rock-salt ZrC (Fm-3m) was studied in PW91, where its electronic DOS in a window of about ±0.2 eV centered on the Fermi energy equals 0.155 states/eV per atom and its ⟨vF⟩ equals 5.625 10⁵ m/s. hexagonal Y2MgC2 (P-6m2) was studied in PET-OMat-S (machine-learned potential), where its lowest q = 0 optical phonon frequency ν_opt (minus sign if imaginary) equals 84.07 cm⁻¹. Within revPBE, trigonal Sn6Cu5Au (P-3m1) ((10-10) biaxial strain, ε = -1.5%) is found to have a theoretical band gap of 0.00 eV. Y2GaAlO6 (P-6m2) (on the lattice of Sc2GaAlO6) was studied in PBEsol, where its orientationally averaged effective hole mass (harmonic average) equals 1.188 m_e. Within PBEsol, hexagonal Co2Si (P63/mmc) (at 16 gigapascals) is found to have a volumetric change of -5.360 %. cubic AlN (F-43m) ((111) biaxial strain, ε = +2.25%) was studied in PET-MAD-S 1.6 (machine-learned potential), where its volume per atom equals 10.8 Å³ per atom. As measured, unstrained AlN (P63mc) has a volume of 10.43 Å³/atom (diffraction). Within PBE+U, hexagonal Fe6GdSi6 (P6/mmm) is found to have a unit-cell edge length a of 4.939 Å and a cell parameter along the c axis of 7.850 Å. Within PET-MAD-S 1.6 (machine-learned potential), orthorhombic Al6ZnPd (Pmmm) (remark: without LO-TO splitting) is found to have a maximum zone-center phonon frequency (no LO-TO splitting) of 347 cm⁻¹.